Within PBE, pyrite-type ruthenium ditelluride is found to have a ΔEf of -0.30 eV/atom. As measured, it has a formation enthalpy of -121.1 kJ/mol (powder, 298.15 K, Knudsen effusion mass spectrometry at 860-1030 K).
VS (Cmcm) was studied in r2SCAN+D4, where its average potential for lithium uptake down to 0.05 V equals 0.93 V, its specific capacity for lithium down to 0.05 V equals 646 mAh/g and its volume change on Li uptake down to 0.05 V equals 89 %.
Within r2SCAN+rVV10, ZrTi2Cl6 (P-31m) is found to have a density of 3.54 g/cm³ and a cohesion energy of 4.50 eV/atom.
K4HgAs2 (R-3m) was studied in HSE06, where its volume per atom equals 38.8 A^3/atom. When K4HgAs2 (R-3m) is measured, the volume is 37.93 Å³/atom (diffraction).